Simulation summary

Formula, Space group, Method, Result, measured
monoclinic Ni3Sb2Te2, No. 12, r2SCAN meta-GGA, permittivity at 633 nm (ε1) -9.3; permittivity at 633 nm (ε2) 18, -
MgSb2O4, P42/mbc, r2SCAN meta-GGA, "electrons per atom (filled shells, Sb 5s) 1.5; band centre from the valence band top (filled shells, Sb 5s) -6.16 eV; electrons per atom (filled shells, Sb 5p) 1.6; band centre from the valence band top (filled shells, Sb 5p) -3.50 eV; electrons per atom (filled shells, O 2p) 5.1; band centre from the valence band top (filled shells, O 2p) -3.01 eV", -
zinc-blende MgSe, -, r2SCAN+rVV10, gap slope with pressure 92.7 meV/GPa; computed gap slope with log volume -4.71 eV; computed least direct gap slope with log volume -4.71 eV; hydrostatic bulk modulus 50.8 GPa, "MgSe (Fm-3m): bulk modulus 62.8 GPa (powder, energy-dispersive X-ray diffraction under pressure)"
RbZn2(SeO3)2(OH), P-1, r2SCAN meta-GGA, elastic constant (C24) 4.3 GPa; elastic constant (C25) -0.4 GPa; elastic constant (C26) 2.8 GPa; elastic constant (C34) 2.4 GPa; elastic constant (C35) -0.9 GPa; elastic constant (C36) 2.4 GPa, -
tetragonal Ni7AlSb2P2, No. 139, r2SCAN meta-GGA, "electrons per atom (filled shells, Ni 3d) 8.9; band centre from the Fermi level (filled shells, Ni 3d) -2.21 eV; electrons per atom (filled shells, Al 3p) 2.5; band centre from the Fermi level (filled shells, Al 3p) -4.04 eV; electrons per atom (filled shells, Sb 5s) 1.8; band centre from the Fermi level (filled shells, Sb 5s) -9.59 eV", -
tetragonal YZr2Ni, No. 99, r2SCAN meta-GGA, permittivity at 633 nm (ε1) -5.3; permittivity at 633 nm (ε2) 21, -
orthorhombic Y6Au2Zn, No. 71, r2SCAN meta-GGA, absorption of a small sphere in water (400 to 700 nm) 24 μm²/μm³; absorption of a small sphere in water (700 to 1350 nm) 5.6 μm²/μm³, -
orthorhombic NaSrFeF6, No. 19, r2SCAN+U shifted to the HSE06 gap, onset of direct absorption at 1 per μm 6.37 eV; computed onset above band gap 1.03 eV; onset of direct absorption at 10 per μm 6.61 eV; direct absorption at 589 nm 0.00 per μm; efficiency of an ideal solar cell 0.5 μm thick by direct absorption 0.0 %, -